Calculated properties

Within rigid-ion Morse (force field), tetragonal rutile SnO2 (uniaxial strain ∥ [001]: +1.5%) is found to have an energy relative to the unstrained cell of 2.866 meV/atom and a uniaxial stress, positive in tension of 5.092 GPa.
Ti8C5 in R-3m was studied in PET-MAD-S 1.6 (machine-learned potential), where its formation energy equals -0.90 eV/atom.
In the lab, unstrained TiO2 (phase not stated) shows a band gap of 3.0 eV (bulk). TiO2 in Fm-3m (at the lattice parameters of HfO2) was studied in HSE06, where its calculated band gap equals 2.34 eV.
Within PBEsol, fluorite ZrO2 is found to have an energy relative to the Pbcn structure of -28.37 meV/atom.
In experiments on unstrained Ag (P63/mmc), the volume is 17.81 Å³/atom (diffraction). hcp Ag in P63/mmc (+1.5% equibiaxial strain in (0001)) was studied in EAM (force field), where its volume equals 17.4 Å³/atom.
CoNi2Al3 in P21/m was studied in PBEsol, where its calculated band gap equals 0.00 eV.
Hf2Li in I4/mmm (at the lattice parameters of Hf2Ag) was studied in PBEsol, where its lowest optical phonon at the zone centre (negative if imaginary) equals 129.7 cm⁻¹.
Within MACE-MPA-0 (machine-learned potential), Pd2Ni2SiGe3 in Pm (remark: without LO-TO splitting) is found to have a highest zone-center phonon frequency of 338 cm-1.
TiTaC2 in R-3m (-1.5% equibiaxial strain in (0001)) was studied in PBEsol, where its volume equals 10.2 Å³/atom.
Experimentally, unstrained CdSe (cubic, F-43m) has a = 6.05 Å (300 K). Experimentally, unstrained CdSe (zincblende, F-43m) has a density of 5.67 g/cm³. zinc-blende CdSe in F-43m (+0.75% equibiaxial strain in (111)) was studied in PBEsol, where its lattice constant a equals 6.107 Å, its density equals 5.582 g/cm³, its mean distance to the nearest neighbour equals 2.640 Å, its shortest distance from Cd to its first shell of neighbours equals 2.640 Å, its longest distance from Cd to its first shell of neighbours equals 2.646 Å and its strain normal to the (111) plane equals -0.677 %.
Within PBEsol, SnTeO4 in Cmmm is found to have a hole mass (harmonic mean over directions) of 0.605 m_e.
Within PBE, Hf2TiTaN4 in P2/m is found to have a density of 12.16 g/cm³, a mean distance to the nearest neighbour of 2.207 Å, a lattice constant a of 5.406 Å, a lattice constant b of 3.151 Å, a lattice constant c of 5.457 Å and a β of the conventional cell of 109.5 °.
PbTi2ZrO6 in P4/mmm was studied in PBE+rVV10L, where its net magnetic moment equals 0.14 μB/atom.
Within PET-MAD-S 1.6 (machine-learned potential), TaSbO5 in Cmcm is found to have a volume of 13.7 Å³/atom.
Within LAK, Ba2SrIrO6 in Fm-3m is found to have a net magnetic moment of 0.30 μB/atom.
CdGeO2 in P4mm (at 1 GPa) was studied in mBJ, where its hole mass (harmonic mean over directions) equals 0.997 m_e.